| Formula | Symmetry | Case | Method | Remark | Highest zone-center phonon frequency [cm⁻¹] | measured |
|---|---|---|---|---|---|---|
| PtSe2 | No. 166 | under an applied pressure of 2 GPa | r2SCAN+D3(BJ) | without LO-TO splitting | 233 | - |
| HfPtS4 | P-3m1 | -1% biaxial strain in the (0001) plane | r2SCAN+D3(BJ) | without LO-TO splitting | 348 | - |
| CsRbLi2S2 | No. 99 | - | r2SCAN+D3(BJ)-ATM | without LO-TO splitting | 396 | - |
| ZrNi2Al | No. 194 | - | MACE-MPA-0 (machine-learned potential) | without LO-TO splitting | 331 | - |
| RbK2LaBr6 | No. 146 | +1% equibiaxial strain in (0001), other strain components zero | r2SCAN meta-GGA | without LO-TO splitting | 156 | - |
| Ta2GaC MAX phase | No. 194 | +1.2% [1-100] uniaxial strain | MACE-MPA-0 (machine-learned potential) | without LO-TO splitting | 551 | - |
| LiVTe2 | No. 194 | - | DFT (PBEsol) | without LO-TO splitting | 341 | - |
| Li2ZrO3 | Cmmm | - | DFT (PBEsol) | without LO-TO splitting | 630 | - |
| MgAgSe2O6 | C2/m | +1.2% uniaxial strain along [100] | DFT (PBEsol) | without LO-TO splitting | 896 | - |
| C38-type MnAlGe | - | +2% (110) biaxial strain | MACE-MPA-0 (machine-learned potential) | without LO-TO splitting | 275 | - |
| stannite Cu2ZnSnSe4 | - | -1% (110) biaxial strain | PET-OMAD-S (machine-learned potential) | without LO-TO splitting | 226 | unstrained Cu2ZnSnSe4 (I-4): highest zone-centre phonon 236 cm⁻¹ (powder, Raman) |
| CsCuSe | Cmcm | -1.2% uniaxial strain along [100] | PBE0+SOC | without LO-TO splitting | 326 | - |